DFT results

La2SSe2 (P-6m2, hexagonal), +2.4% biaxial strain in the (10-10) plane; HSE06@PBE; computed band gap 2.01 eV
KHg2 (Imma, orthorhombic), +2.4% uniaxial strain along [100]; PET-MAD-S 1.6 (machine-learned potential); volume 31.9 Å³/atom [experiment: unstrained KHg2 (Imma): volume 30.55 Å³/atom (diffraction)]
GaAlNP (R3m), at 10 GPa; PET-OMat-S (machine-learned potential); lowest optical phonon at the zone centre (negative if imaginary) 111.9 cm⁻¹
ordered In0.75Ga0.25N (P3m1, trigonal), +0.5% biaxial strain in the (0001) plane; GFN1-xTB (tight binding); volume 16.2 Å³/atom
2H-tungsten(IV) sulfide (P63/mmc, hexagonal), -2.25% uniaxial strain along [11-20]; rVV10; volume 18.4 Å³/atom [experiment: unstrained WS2 (P63/mmc): volume 17.68 Å³/atom (diffraction)]
AlGa3O6 (Cm); HSE06@PBE; computed smallest direct gap 4.199 eV [experiment: Al0.5Ga1.5O3 (alloy, monoclinic beta, C2/m): band gap 5.15 eV (film, XPS energy loss onset)]
NbIr3 (Pm-3m, cubic); DFT-PBE; density 18.44 g/cm³; mean distance to the nearest neighbour 2.773 Å; lattice constant a 3.921 Å; mean distance from the Nb site to its 12 nearest neighbours 2.773 Å [experiment: density 18.8 g/cm³ (L12), a = 3.89 Å (L1_2)]
lithium metagermanate (Li2GeO3) (Cmc21, orthorhombic), +1% biaxial strain in the (010) plane, other dimensions held; rigid-ion Morse (force field) (remark: without LO-TO splitting); highest zone-center phonon 910 cm-1
CuGe3Te4 (Cmmm, orthorhombic), at 2 GPa; DFT-PBE; density of states within about 0.2 eV of the Fermi level 0.400 states/eV per atom
ordered Hf0.5Zr0.25Ti0.25Si (Pm, monoclinic); DFT-PBEsol; formation energy -0.90 eV/atom
GaBP2 (P3m1); MS2; computed smallest direct gap 1.602 eV
schiavinatoite (BNbO4), +4.5% shear strain between [110] and [001]; DFT-PBEsol (remark: doubtful); electron effective mass 6.71 m_e
SnPbBr4 (P2/m, monoclinic), +1.8% shear strain between [010] and [001]; SCAN; electron effective mass 0.41 m_e
AgPS3 (C2/m); DFT-PBE; electron effective mass 1.42 m_e
Ba2ZrVS6 (P-3m1, trigonal); DFT-PBE; density of states within about 0.2 eV of the Fermi level 0.372 states/eV per atom; spin polarisation near the Fermi level 58.37 %; largest spin moment on one atom 0.504 μB
Si7Ge4Sn3 (Cm, monoclinic), +3.6% biaxial strain in the (010) plane; DFT-PBE; lattice constant a 18.54 Å; lattice constant b 4.034 Å; lattice constant c 10.40 Å; density 3.892 g/cm³; mean distance to the nearest neighbour 2.496 Å; shortest distance from Sn to its first shell of neighbours 2.606 Å
kesterite copper zinc tin selenide (I-4, tetragonal), +2% uniaxial strain along [110]; DFT-PBEsol; volume 22.9 Å³/atom [experiment: unstrained Cu2ZnSnSe4 (I-42m): volume 22.93 Å³/atom (diffraction)]
Ta2Nb4AsP5 (Imm2), +0.75% biaxial strain in the (001) plane; DFT-PBEsol; longest distance from Nb to its first shell of neighbours 2.600 Å; strain normal to the (001) plane -0.764 %
CdCoO3 (P4/mmm, tetragonal), at 4 GPa; DFT-PBEsol; magnetic moment 0.47 μB/atom
lithium metaniobate (LiNbO3) (C2/m, monoclinic), +1% biaxial strain in the (001) plane; DFT-PBEsol; longest distance from O to its first shell of neighbours 2.081 Å; strain normal to the (001) plane 0.447 %
β-cristobalite silicon(IV) oxide (I-42d, tetragonal), +1% biaxial strain in the (001) plane, other dimensions held; PET-OMAD-S (machine-learned potential); energy relative to the unstrained cell 0.419 meV/atom; mean in-plane stress, positive in tension 0.451 GPa
In3Ga2AlN6 (P3m1, trigonal), +3% shear strain between [11-20] and [1-100]; PBE0@PBE; computed band gap 2.06 eV
VReS2Te2 (Pm, monoclinic); r²SCAN+rVV10 (remark: doubtful: it includes the strain energy of another functional's geometry); formation energy -0.45 eV/atom
HfWZr2Si4 (Pm, monoclinic), -2% uniaxial strain along [010]; DFT-PBEsol; density of states within about 0.2 eV of the Fermi level 0.450 states/eV per atom; energy relative to the unstrained cell 3.059 meV/atom; uniaxial stress, positive in tension -3.184 GPa
Zr5Al2C3 (R-3m, rhombohedral), +1.6% biaxial strain in the (11-20) plane; AM05; computed band gap 0.00 eV
Y3Al2BN6 (P3m1, trigonal); rSCAN; electron effective mass 0.27 m_e
CuMnOS (Pm, monoclinic); PET-OMat-S (machine-learned potential) (remark: doubtful); volume 14.8 Å³/atom
ordered W1.5Mo0.5Ru (Amm2, orthorhombic), at 8 GPa; DFT-PBEsol; volume 14.6 Å³/atom
NaAs (P4/mmm, tetragonal); SevenNet-l3i5 (machine-learned potential) (remark: without LO-TO splitting); highest zone-center phonon 197 cm-1
Sr2H2ClBr (P4mm, tetragonal), at 8 GPa; DFT-PBEsol; change in volume -13.55 %
W3TaO8 (P2/m, monoclinic); PET-OMAD-S (machine-learned potential); bulk modulus 280 GPa
InGa2Al3P6 (Pm, monoclinic); DFT-PBEsol (remark: doubtful); electron effective mass 0.39 m_e